Simulation summary

According to DD-r²SCANH, AgZn₂GaS₄ (I4̄2m) has a calculated bandgap of 3.18 eV. At the HSE12+SOC level, indium sulfide (In₂S₃) (R3̄) shows a calculated bandgap of 1.70 eV. Experiment gives In2S3 (I41/amd) a band gap of 2.1 eV. At the evGW@r²SCAN level, KCdTlCl₆ (P312) shows a calculated bandgap of 5.68 eV. According to HISS, CdPtSn₂O₆ (Cmmm) (under an applied pressure of 6 GPa) (remark: doubtful) has a calculated bandgap of 1.25 eV. At the mTASK level, LaLuCu₂O₂Te₂ (P4mm) shows a calculated bandgap of 2.12 eV. According to HSE06, InAl₂As₃ (Imm2) ((001)-plane biaxial strain: -3.6%) has a calculated bandgap of 1.75 eV. At the HISS level, titanium tritelluride (TiTe₃) (P2₁/m) shows a calculated bandgap of 0.00 eV. According to GFN1-xTB (tight binding), ordered Sn₀.₅Si₀.₅C₃ (P3m1) has a calculated bandgap of 0.00 eV. At the HSE06 level, ordered Sn₀.₁₂₅Ge₀.₈₇₅ (P4̄m2) shows a calculated bandgap of 0.24 eV. Measurements on Sn0.125Ge0.875 (alloy, Fd-3m) find a band gap of 0.46 eV (film, 295 K, photoluminescence peak). According to RS-DDH, Ga₂Al₂P₃Sb (R3m) has a calculated bandgap of 0.75 eV. According to HSEsol, TiZnGa (P6̄m2) has a calculated bandgap of 0.00 eV. At the r2SCAN level, MgInGa₄S₈ (F4̄3m) (uniaxially strained by -3% along [111], zero transverse strain) shows a calculated bandgap of 0.00 eV. According to r2SCAN, CaLa₂Mg (P4mm) (lattice parameters set to CaLa₂Zn values) has a calculated bandgap of 0.00 eV. According to r2SCAN, Rh₂Ir (Immm) has a calculated bandgap of 0.00 eV. According to HSE06, MgBe₅S₂Te₄ (P3m1) (-1.5% axial strain in the [0001] direction) has a calculated bandgap of 1.51 eV. According to HSE06+D3(BJ), Si₃GeS₄Se₄ (Imm2) has a calculated bandgap of 2.34 eV.